Calculated properties

| Crystal | Space group | System | measured | Theory | Remark | Highest zone-center phonon frequency [cm-1] |
|---|---|---|---|---|---|---|
| Al4NPAs2 | P-42m | biaxially strained by +2% in the (001) plane | - | r2SCAN | without LO-TO splitting | 485 |
| Li2RaGeSe4 | I-42m | -1.6% biaxial strain in the (001) plane | - | HSE06 | without LO-TO splitting | 308 |
| NiAgIn4 | P4/mmm | P = 6 GPa | - | PBEsol | without LO-TO splitting | 219 |
| Ta3Nb4 | I4/mmm | - | - | PBEsol | without LO-TO splitting | 208 |
| ZnGa2Te4 | P-42m | - | - | AM05 | without LO-TO splitting | 224 |
| NaLiSrBr4 | Cm | P = 4 GPa | - | PBEsol | without LO-TO splitting | 278 |
| Ca2TlIO6 | R3 | - | - | r²SCAN+D3(BJ) | without LO-TO splitting | 695 |
| Cu2CdSnSeTe3 | Cm | - | - | MACE-MPA-0 (machine-learned potential) | without LO-TO splitting | 186 |
| K2GaAlO4 | I-4 | - | - | MACE-MPA-0 (machine-learned potential) | without LO-TO splitting | 768 |
| Be4SeO7 | F-43m | - | - | PET-OMat-S+D3(BJ) (machine-learned potential) | without LO-TO splitting | 1048 |
| TaAu | P4/nmm | -1.2% uniaxial strain along [100] | - | EAM (force field) | without LO-TO splitting | 134 |
| SiC | P42/mnm | uniaxially strained by -1% along [100] | unstrained SiC (3-layer polytype, F-43m): highest zone-centre phonon = 795 cm⁻¹ (Raman) | r2SCAN | without LO-TO splitting | 933 |
| Sc2GaP | Cmcm | - | - | PET-OMat-S (machine-learned potential) | without LO-TO splitting | 355 |
| ordered CaAs0.5P3.5 | P1 | - | - | PBEsol | without LO-TO splitting | 468 |
| La2NiCu | Amm2 | using the La2PdCu cell parameters | - | HSE06 | without LO-TO splitting | 130 |
| RbBrCl2 | P63/mmc | - | - | PBEsol | without LO-TO splitting | 306 |
| wolframite-type MgWO4 | - | +3.38% shear, axes [100] and [010] | unstrained MgWO4 (wolframite, P2/c): highest zone-centre phonon = 916.8 cm⁻¹ (single crystal, Raman scattering) | PBEsol | without LO-TO splitting | 903 |
| ZnSbO2I | P21/m | - | - | r2SCAN | doubtful: it relaxed to a cell whose proportions differ from the given one's by over 8%; without LO-TO splitting | 627 |
| CsRbTe | F-43m | - | - | PBEsol | without LO-TO splitting | 78 |
| Sr2Ag2AsPO8 | Amm2 | uniaxially strained by +1% along [010] | - | PBEsol | without LO-TO splitting | 981 |
| RbBaSrO6Br | R3m | - | - | PBEsol | without LO-TO splitting | 622 |
| GaAl5P5As | Cm | P = 1 GPa | - | PBEsol | without LO-TO splitting | 446 |
| LaNiAuGa | R3m | - | - | HSE06 | without LO-TO splitting | 195 |
| ordered Hf1.5Ti0.5Pd | P4mm | - | - | MACE-MPA-0 (machine-learned potential) | without LO-TO splitting | 233 |